{"compound": "Na₄K₄AsPCl₂", "space_group": "Pm, monoclinic", "method": "PW91", "ΔEf [eV/atom]": -0.84}
{"compound": "yttrium tantalate (YTaO₄)", "space_group": "C2/m, monoclinic", "method": "MACE-MPA-0 (machine-learned potential)", "ΔEf [eV/atom]": -3.37, "experiment": "YTaO4 (M' monoclinic, P2/c): formation enthalpy -2067 kJ/mol (powder, 298 K, oxide melt solution calorimetry with literature oxide enthalpies)"}
{"compound": "ZrHfSi₂", "space_group": "Pmc2₁, orthorhombic", "method": "PET-MAD-S 1.6 (machine-learned potential)", "ΔEf [eV/atom]": -0.92}
{"compound": "K₃Cs", "space_group": "P4/mmm, tetragonal", "method": "LDA", "ΔEf [eV/atom]": 0.01}
{"compound": "Si3GeO8", "space_group": "C2/m", "method": "PW91", "remark": "doubtful: it includes the strain energy of another functional's geometry", "ΔEf [eV/atom]": -2.42}
{"compound": "Sb₈S₆TeSe₅", "space_group": "Pm, monoclinic", "method": "r2SCAN", "remark": "doubtful: it includes the strain energy of another functional's geometry", "ΔEf [eV/atom]": -0.27}
{"compound": "anti-CdI2-type silver subfluoride", "method": "r2SCAN+D3(BJ)", "remark": "doubtful: it includes the strain energy of another functional's geometry", "ΔEf [eV/atom]": -0.84, "experiment": "formation enthalpy -211 kJ/mol (298.15 K)"}
{"compound": "CdSiSeTe₂", "space_group": "R3m, rhombohedral", "system": "2D sheet, 1 layer", "method": "LDA", "ΔEf [eV/atom]": -0.07}
{"compound": "LaPd3Pt2", "space_group": "P6/mmm", "method": "PBEsol", "ΔEf [eV/atom]": -0.61}
{"compound": "BiSbS₃", "space_group": "Cm, monoclinic", "method": "LDA", "remark": "doubtful: it includes the strain energy of another functional's geometry", "ΔEf [eV/atom]": -0.35}
{"compound": "alpha-gallium oxide", "space_group": "R-3c, rhombohedral", "method": "PW91", "remark": "doubtful: it includes the strain energy of another functional's geometry", "ΔEf [eV/atom]": -1.84, "experiment": "Ga2O3 (monoclinic, C2/m): formation enthalpy -1089.1 kJ/mol (298 K)"}
{"compound": "BiSb₃S₃Te₃", "space_group": "Cm, monoclinic", "method": "PBE+D3(BJ)", "ΔEf [eV/atom]": -0.25}
{"compound": "MoWTe₄", "space_group": "Cm, monoclinic", "system": "2D sheet, 1 layer", "method": "r2SCAN", "remark": "doubtful: it includes the strain energy of another functional's geometry", "ΔEf [eV/atom]": -0.18}
{"compound": "GaB₅Sb₃As₃", "space_group": "Cm, monoclinic", "method": "MACE-MPA-0 (machine-learned potential)", "ΔEf [eV/atom]": 0.26}
{"compound": "indium disilicate (In₂Si₂O₇)", "space_group": "Fd-3m, cubic", "method": "r2SCAN", "ΔEf [eV/atom]": -2.40}
{"compound": "Al₂CdSO₃", "space_group": "R-3m, rhombohedral", "method": "MACE-MPA-0 (machine-learned potential)", "ΔEf [eV/atom]": -2.03}